{"compound": "AlPb2NbO6", "space_group": "No. 25", "method": "MS2", "volume per atom [Å³ per atom]": 12.3}
{"compound": "MgCdZn4O6", "space_group": "No. 8", "system": "-0.8% [010] uniaxial strain", "method": "GGA-PBE", "volume per atom [Å³ per atom]": 13.0}
{"compound": "GeSi3O8", "space_group": "No. 143", "system": "+1% equibiaxial strain in (10-10)", "method": "GGA-PBE", "volume per atom [Å³ per atom]": 17.0}
{"compound": "orthorhombic MgSiN2", "space_group": "No. 33", "lab value": "highest zone-centre phonon 1026 cm⁻¹ (wurtzite-derived orthorhombic, powder, Raman)", "method": "GGA-PBEsol", "remark": "without LO-TO splitting", "highest Γ-point phonon frequency [1/cm]": 946}
{"compound": "cubic perovskite BaIrO3", "method": "DFT-LDA", "density of states N(E) averaged over approximately E_F ± 0.2 eV [states/eV per atom]": 0.941}
{"compound": "BP", "space_group": "P63/mmc", "method": "r2SCAN meta-GGA", "density of states N(E) averaged over approximately E_F ± 0.2 eV [states/eV per atom]": 0.246, "mean Fermi speed [10⁵ m/s]": 11.22}
{"compound": "SrAl2TiO6", "space_group": "No. 123", "method": "SCAN", "formation energy [eV per atom]": -2.98}
{"compound": "ZrSnTe4", "space_group": "No. 164", "system": "+1% equibiaxial strain in (0001)", "method": "rVV10", "volume per atom [Å³ per atom]": 33.0}
{"compound": "VWSi4", "space_group": "No. 65", "system": "+0.5% [100] uniaxial strain", "method": "r2SCAN meta-GGA", "lattice parameter along the a axis [Å]": 4.511, "b-axis length [Å]": 7.773, "length of lattice vector c [Å]": 4.482, "density ρ [g cm⁻³]": 7.335, "mean NN distance [Å]": 2.566, "shortest center-to-vertex distance in the V coordination polyhedron [Å]": 2.575}
{"compound": "Pb2Hg2SeTe3", "space_group": "No. 8", "method": "SevenNet-0 (machine-learned potential)", "volume per atom [Å³ per atom]": 35.8}
{"compound": "chalcopyrite AgAlTe2", "system": "+1.5% [100] uniaxial strain", "lab value": "unstrained AgAlTe2 (I-42d): band gap 2.27 eV (300 K, room-temperature measurement quoted from Tell et al.)", "method": "HSE06 hybrid DFT", "theoretical minimum direct band gap [eV]": 2.088}
{"compound": "CuInHfTiO6", "space_group": "No. 146", "method": "GGA-PBE", "remark": "doubtful", "conduction-band effective mass [m₀]": 1.94}
{"compound": "MgTiSe3", "space_group": "No. 99", "method": "rev-vdW-DF2", "remark": "doubtful", "conduction-band effective mass [m₀]": 0.54}
{"compound": "Sn6Si5C", "space_group": "No. 156", "method": "PET-MAD-S 1.6 (machine-learned potential)", "frequency of the lowest Γ-point optical mode (negative values denote imaginary frequencies) [1/cm]": 12.99}
{"compound": "ReAsBr", "space_group": "No. 187", "system": "fixed RePBr cell", "method": "rVV10", "magnetic moment [Bohr magnetons per atom]": 0.10}
{"compound": "ZrHfGe2Si2", "space_group": "No. 5", "method": "optB88-vdW", "volume per atom [Å³ per atom]": 17.7}